Zr$_{2}$SSe$_{3}$ [No. 156] by rSCAN → calculated band gap 0.0 eV
SnSi$_{4}$Ge$_{5}$ [No. 82] by HSE06@PBE → calculated band gap 1.1 eV
Ca$_{3}$CTe [No. 221] by PBEsol+D3(BJ) → calculated band gap 0.0 eV
Y$_{2}$Si$_{2}$O$_{5}$Se$_{2}$ [No. 139], under 4 GPa pressure by LAK → calculated band gap 1.4 eV
LaCu$_{4}$Ni [No. 65], (001) biaxial strain, ε$_{∥}$ = -3%, ε$_{⊥}$ = 0 by revPBE → calculated band gap 0.0 eV
ScGe2SbS5, sheet, -1% uniaxial strain along a shortest lattice vector by DFT-HSE06 → calculated band gap 1.2 eV
gamma-magnesium hydride [No. 60], starting space group Pbcn by DFT-r2SCAN → calculated band gap 4.3 eV
HgCd$_{3}$S$_{4}$ [No. 156] by PBE+D3(BJ) → calculated band gap 0.6 eV
AlTaO4 [C2/c], +1.5% biaxial strain in the (001) plane by HSE06@PBE → calculated band gap 5.4 eV
Na3PaF8 [I4/mmm], +2.4% uniaxial strain along [001], other dimensions held by r²SCANh → calculated band gap 6.0 eV
Na$_{4}$AgF$_{3}$Br$_{2}$ [No. 71] by PBE0+D4 → calculated band gap 3.7 eV
Sn$_{8}$S$_{2}$Se$_{3}$Te$_{3}$ [No. 25] by HSE06@PBE (remark: doubtful: the gap is so narrow that the bands may be crossed or inverted) → calculated band gap 0.1 eV
sodium hydrosulfide [No. 57] by DFT-PBEsol → calculated band gap 3.0 eV
GeSi$_{3}$O$_{8}$ [No. 10] by DFT-r2SCAN → calculated band gap 4.9 eV
WO3 [Pm-3m], +1.6% biaxial strain in the (110) plane, other dimensions held by HSEsol → calculated band gap 1.6 eV [experiment: unstrained WO3 (P21/c): band gap 2.7 eV (indirect)]
anti-CdCl2-type cesium oxide by RPBE (remark: doubtful: it relaxed to a cell whose proportions differ from the given one's by over 8%) → calculated band gap 0.3 eV [experiment: band gap 1.65 eV (powder, 4.2 K, optical absorption)]
MnCoFe$_{6}$ [No. 25], under 12 GPa pressure by DFT-PBEsol → calculated band gap 0.0 eV
Li$_{2}$NbBiO$_{6}$ [No. 148] by HSE06@PBE → calculated band gap 3.0 eV
FePt$_{2}$Au [No. 123], in the FePt$_{2}$Ni lattice by WC → calculated band gap 0.0 eV
In3Ga5N8 [Pm] by HSE06@PBE → calculated band gap 1.9 eV
GaAlBN$_{3}$ [No. 156] by DFT-r2SCAN → calculated band gap 3.8 eV
Si$_{2}$GeC [No. 1] by DFT-PBEsol → calculated band gap 0.0 eV
Hf₂SSeTe₂ [P3m1], 20% unlike-species pairs, P3m1 ordering by PW91 → calculated band gap 0.0 eV
CdSrHg$_{2}$ [No. 225] by DFT (LDA) → calculated band gap 0.0 eV
K$_{2}$Ag$_{2}$SeTe [No. 99], (001) plane strained biaxially by -1% by DFT-HSE06 → calculated band gap 1.2 eV
BiSbTe$_{3}$, atomically thin sheet by GLLB-SC → calculated band gap 1.4 eV
VTi$_{3}$Si$_{4}$ [No. 47], (001) plane strained biaxially by +1% by DFT-PBEsol → calculated band gap 0.0 eV
TaNbO$_{5}$ [No. 71] by DFT-HSE06 → calculated band gap 3.2 eV
ZrHfN2 [P4/mmm], on the lattice of ZrTiN2 by DFT (LDA) → calculated band gap 0.0 eV
Hg$_{2}$SeTe [No. 115], uniaxial strain ε = -3% along [001] by DFT (LDA) → calculated band gap 0.0 eV
Cd5Se2Te3 [Cm] by HSE06@PBE → calculated band gap 1.2 eV [experiment: CdSe0.4Te0.6 (alloy): band gap 1.32 eV (minimum of gap versus composition)]
LiSbSe$_{2}$, atomically thin sheet, biaxial strain ε$_{∥}$ = -1% by DFT-PBEsol → calculated band gap 0.0 eV